Computed values

Calculations on half-Heusler YPtSb with HSEsol yield a calculated bandgap of 0.61 eV. As measured, YPtSb (F-43m) has a band gap of 0.16 eV (high-temperature resistivity). With r2SCAN meta-GGA, we obtain for O substituting for N in Ge3N4 (space group I-43d) (1 in 16) a unit cell dimension a of 6.847 angstrom, an average nearest-neighbor distance at the 3-coordinate dopant site of 1.928 angstrom and a per-atom volume change ΔV/V0 of 1.857 %. With PBE0@PBE, we obtain for N substituting for O in GaAlO3 (gallium aluminum oxide) (space group #148) (dopant: N, 16.7%) (remark: doubtful) a calculated largest spacing between adjacent energy levels near the Fermi level of 2.664 eV. In experiments on GaAlO3 (alloy, R-3c), the band gap is 6.45 eV (film, XPS energy-loss onset). With LDA+U, we obtain for In2AlGaZn2O8 (space group R3m) (remark: doubtful: the cell and its end members may not have kept one structure) a ΔE_mix vs. R3m InGaZnO4 and R3m InAlZnO4 of 1.514 meV atom⁻¹. Calculations on cubic K2SiF6 (space group Fm-3m) with HSE06@PBE yield a calculated bandgap of 9.90 eV. Experimentally, it has an optical gap of 9.6 eV (powder, 7.3 K, exciton peak in synchrotron VUV luminescence excitation spectrum). With MACE-MPA-0+D3(BJ) (machine-learned potential), we obtain for Ga5AlSb6 (gallium aluminum antimonide) (space group #21) a bulk elastic modulus of 56 GPa. With DFT (PBE), we obtain for a thin (010)-oriented layer of NbMn intermetallic (approx. thickness: 11 Å, orientation: {110} (parent cubic basis), substitution: V for outermost Mn) a net magnetization of 0.11 μB/atom. With PET-OMat-S (machine-learned potential), we obtain for Pb2SnSTe2 (space group #8) a largest normal-mode wavenumber at the simulation cell's Brillouin-zone center of 181.0 cm-1. Calculations on a neutral B-on-P antisite defect (site 2 of 4) in AlGaB2P4 (space group #156) (32-atom host supercell, chemical potentials taken from the elemental phases) with MACE-MPA-0 (machine-learned potential) yield a formation enthalpy of 1.30 eV. Calculations on CoC2N2S2 (space group C2/m) with rVV10 yield a mean atomic volume of 15.3 Å3/atom. When it is measured, the volume is 16.55 Å³/atom (2 K, diffraction). With DFT-LDA, we obtain for a thin (10-10)-oriented layer of Nb2C (niobium carbide) (ca. 11 Å thick, outermost niobium exchanged for titanium) an electronic DOS in a window of about ±0.2 eV centered on the Fermi energy of 0.828 states/eV per atom, a DOS spin polarization near EF of 26.50 % and a maximum local spin moment of 0.281 Bohr magnetons. With r2SCAN meta-GGA, we obtain for the L12 CeAl3(111) surface (5.0 Å thick) an average nearest-neighbor distance of 2.860 angstrom, an extent of the slab's atomic coordinates along the surface normal of 3.089 angstrom and a shortest interatomic distance of 2.783 angstrom. With DFT (PBEsol), we obtain for Al substituting for Ga (6-fold site) in InGaSb2 (space group Cm) (1 in 8) an electronic DOS in a window of about ±0.4 eV centered on the Fermi energy of 0.386 states/eV per atom. Calculations on PI3 (space group #148) with LDA (VWN) yield a conduction-band effective mass of 0.61 m0. Calculations on KNaIn2Te4 (potassium sodium indium telluride) (space group #97) with r2SCAN meta-GGA yield a conduction-band effective mass of 0.28 m0. With LAK, we obtain for the neutral Si vacancy (site 2 of 2) in GeSi2N4 (space group #9) (28-atom host supercell, chemical potentials taken from the elemental phases) (remark: doubtful: it includes the strain energy of another functional's geometry) a formation enthalpy of 9.96 eV.